| Crystal | Space group | Case | Functional | Volume per atom [Å³/atom] | observed |
|---|---|---|---|---|---|
| trigonal HgGeS | #156 | +2.4% biaxial strain in the (0001) plane | BEEF-vdW | 30.9 | - |
| tetragonal HfCu$_{2}$Zn | #123 | - | LDA | 14.3 | - |
| tetragonal NbV$_{2}$Pd$_{3}$ | #123 | - | r²SCAN | 14.6 | - |
| rhombohedral Sn$_{2}$Ge$_{3}$Se$_{2}$Te$_{3}$ | #160 | - | r²SCAN | 28.1 | - |
| tetragonal Y$_{2}$AsN | #123 | at 2.5 GPa | HSE06 | 19.4 | - |
| rhombohedral TaMo$_{6}$ | #166 | - | HSE06 | 15.7 | - |
| trigonal CaSn$_{2}$ | #164 | - | HISS | 30.5 | - |
| hexagonal CsPbSb | #186 | - | LDA | 39.8 | - |
| tetragonal Al$_{4}$NiZn$_{3}$ | #123 | - | BEEF-vdW | 15.2 | - |
| rhombohedral Hf$_{3}$Al$_{2}$B$_{4}$ | #155 | - | LDA | 12.0 | - |
| 2H delafossite AgInO$_{2}$ | - | - | PBEsol | 14.6 | AgInO2 (R-3m): volume = 14.63 Å³/atom (diffraction) |
| monoclinic Li$_{2}$InAlSe$_{2}$S$_{2}$ | #5 | - | HSE06 | 22.6 | - |
| Sr2ScO4 | I4/mmm | - | r²SCAN | 15.0 | - |
| V2O | P-3m1 | - | HISS | 10.1 | - |
| tetragonal LiAlS$_{2}$ | #122 | - | r²SCAN | 19.8 | - |
| hexagonal Ga$_{2}$S$_{3}$ | #169 | +1% biaxial strain in the (11-20) plane | r²SCAN | 22.3 | unstrained Ga2S3 (Cc): volume = 21.34 Å³/atom (294 K, diffraction) |
| trigonal Ba$_{3}$SrTaNbO$_{9}$ | #156 | - | HSE06 | 15.6 | - |
| tetragonal InTl$_{2}$ | #139 | - | rMS-RPBEl | 28.9 | - |
| CaPtGa2Sn | Fmm2 | - | WC | 21.2 | - |
| In2Al4As3PSb2 | C2 | - | HSE06 | 26.2 | - |
| CsRb2Na3As2 | R-3m | - | MACE-MPA-0 (machine-learned potential) | 40.5 | - |
| orthorhombic Nb$_{3}$V$_{2}$Cr | #65 | +1.2% biaxial strain in the (001) plane | HSE06 | 15.4 | - |
| stannite Cu$_{2}$ZnGeSe$_{4}$ | #121 | -1.2% uniaxial strain along [100] | PBEsol0 | 21.2 | unstrained Cu2ZnGeSe4 (I-42m): volume = 21.73 Å³/atom (diffraction) |
| tetragonal K$_{2}$CdSnO$_{4}$ | #82 | - | vdW-DF3-opt2 | 17.9 | - |